First-principles data

LDA run on In2Sb2SeTe5 (Cm) (remark: doubtful: it includes the strain energy of another functional's geometry) finished: energy of formation = -0.2 eV per atom
PBEsol run on Zn2SeTe (P3m1), +2% biaxial strain in the (10-10) plane finished: calculated band gap = 0.2 eV [measured: unstrained ZnSe0.5Te0.5 (alloy, F-43m): band gap = 2.3 eV]
LDA run on DyY (P-6m2) finished: density of states within about 0.2 eV of the Fermi level = 5.871 states/eV per atom, mean Fermi velocity = 0.775 10⁵ m/s, spin polarisation near the Fermi level = -73.38 %, largest spin moment on one atom = 4.603 μB
PET-MAD-S 1.6 (machine-learned potential) run on NaBBr4 (Cmcm) (remark: without LO-TO splitting) finished: top optical phonon = 597 cm⁻¹
PW91 run on Ni2CuAl3 (P4mm), +2.4% uniaxial strain along [001] finished: calculated band gap = 0.0 eV
HSE06@PBE run on magnesium germanium nitride (MgGeN2) (R3m), +0.75% biaxial strain in the (0001) plane finished: calculated smallest direct gap = 1.381 eV [measured: MgGeN2 (Pna21): band gap = 4.28 eV (film, optical transmittance)]
GLLB-SC run on GeSiC2 (P-4m2), -2.25% biaxial strain in the (001) plane finished: hole mass (harmonic mean over directions) = 0.440 m_e
PBEsol run on Ta2TiVC4 (C2/m), +1% uniaxial strain along [010] finished: density of states within about 0.2 eV of the Fermi level = 0.413 states/eV per atom, energy relative to the unstrained cell = 1.560 meV/atom, uniaxial stress, positive in tension = 5.000 GPa
LDA run on NaAgSe (P4/nmm) finished: lattice constant a = 4.131 Å, lattice constant c = 7.094 Å, density = 5.757 g/cm³, mean distance to the nearest neighbour = 2.785 Å, shortest distance from Ag to its first shell of neighbours = 2.726 Å, longest distance from Ag to its first shell of neighbours = 3.175 Å
PBE run on BaPSe3 (P2_1/c), +0.8% uniaxial strain along [001] (remark: doubtful) finished: mean electron mass = 1.11 electron masses
LDA run on InBN2 (P-6m2) finished: energy of formation = 1.0 eV per atom
MEAM (force field) run on CoFe (P-6m2), -1% biaxial strain in the (0001) plane finished: lowest optical phonon at the zone centre (negative if imaginary) = 146.9 cm⁻¹
PBE run on SnCSi6 (P-42m), +2.25% uniaxial strain along [001], other dimensions held finished: calculated band gap = 0.0 eV
r²SCAN run on B3N2P (Imm2), +1.6% uniaxial strain along [100], other dimensions held (remark: doubtful) finished: hole mass (harmonic mean over directions) = 0.385 m_e
PBEsol run on CdZnF4 (Cmmm), -1% uniaxial strain along [100] finished: volume = 13 Å³ per atom
r2SCAN+D3(BJ) run on TiRu2Al (P4/mmm) (remark: without LO-TO splitting) finished: top optical phonon = 378 cm⁻¹
LDA run on thiospinel CoNi2S4 (Fd-3m), +2% biaxial strain in the (100) plane, other dimensions held finished: density of states within about 0.4 eV of the Fermi level = 0.615 states/eV per atom, energy relative to the unstrained cell = 11.83 meV/atom, mean in-plane stress, positive in tension = 6.339 GPa
RPBE run on TiVWGe6 (P2), +2.4% uniaxial strain along [010] finished: calculated band gap = 0.0 eV
PBEsol run on In3GaO6 (R3), +0.8% biaxial strain in the (10-10) plane finished: lattice constant c = 14.34 Å, density = 7.030 g/cm³, mean distance to the nearest neighbour = 2.054 Å, shortest distance from In to its first shell of neighbours = 2.113 Å, longest distance from In to its first shell of neighbours = 2.297 Å, strain normal to the (10-10) plane = -0.708 %
r²SCAN run on B1 aluminium nitride, -4.5% biaxial strain in the (110) plane finished: density = 4.445 g/cm³, mean distance to the nearest neighbour = 1.931 Å, shortest distance from N to its first shell of neighbours = 1.931 Å, longest distance from N to its first shell of neighbours = 1.993 Å, strain normal to the (110) plane = 1.477 % [measured: unstrained AlN (wurtzite, P63mc): density = 3.26 g/cm³ (300 K)]
PBE run on Zn3P2O8 (C2/c), -1.2% uniaxial strain along [001] (remark: doubtful) finished: hole mass (harmonic mean over directions) = 3.402 m_e
LDA run on GaAlAsSb (P3m1), +1.2% uniaxial strain along [1-100] finished: volume = 25 Å³ per atom
PBEsol run on thorium monosilicide (ThSi) (P6_3/mmc), +3% uniaxial strain along [0001] finished: lattice constant a = 5.006 Å, lattice constant c = 6.124 Å, density = 6.499 g/cm³, mean distance to the nearest neighbour = 2.890 Å, shortest distance from Th to its first shell of neighbours = 2.890 Å, longest distance from Th to its first shell of neighbours = 3.062 Å [measured: unstrained ThSi (FeB type, Pnma): density = 9.08 g/cm³ (x-ray)]
LDA run on Sr2HfSnO6 (P4/mmm), at 6 GPa finished: volume = 13 Å³ per atom
r²SCAN run on In4Al2As5Sb (Cm), -1% biaxial strain in the (100) plane finished: energy relative to the unstrained cell = 2.103 meV/atom, mean in-plane stress, positive in tension = -1.226 GPa
PBEsol run on ScInN2 (C2/m), +2% biaxial strain in the (001) plane, other dimensions held finished: mean in-plane stress, positive in tension = 8.734 GPa
RPBE run on fluorite-type nickel disilicide, at 9 GPa finished: density of states within about 0.2 eV of the Fermi level = 0.282 states/eV per atom, mean Fermi velocity = 6.379 10⁵ m/s
PBEsol run on manganese distannide (MnSn2) (I4/mcm), -2.25% biaxial strain in the (100) plane finished: lattice constant c = 5.200 Å, density = 8.952 g/cm³, mean distance to the nearest neighbour = 2.685 Å, shortest distance from Sn to its first shell of neighbours = 2.728 Å, longest distance from Sn to its first shell of neighbours = 3.466 Å, strain normal to the (100) plane = 1.121 % [measured: unstrained MnSn2 (CuAl2 type, I4/mcm): a = 6.66, c = 5.44 Å (X-ray diffraction)]
EAM (force field) run on W2Mo (P-3m1) (remark: without LO-TO splitting) finished: top optical phonon = 244 cm⁻¹
r²SCAN run on Cu5NiSn2 (Pmm2) (remark: doubtful: it includes the strain energy of another functional's geometry) finished: energy of formation = 0.0 eV per atom
r²SCAN run on WMoS4, sheet, +1% biaxial strain in its plane finished: energy relative to the unstrained cell = 2.969 meV/atom, mean in-plane stress, positive in tension = 1.765 N/m
PBE run on BaSnP2O8 (C2/m), -1.5% uniaxial strain along [010] finished: longest distance from Sn to its first shell of neighbours = 2.075 Å, mean transverse strain = 0.606 %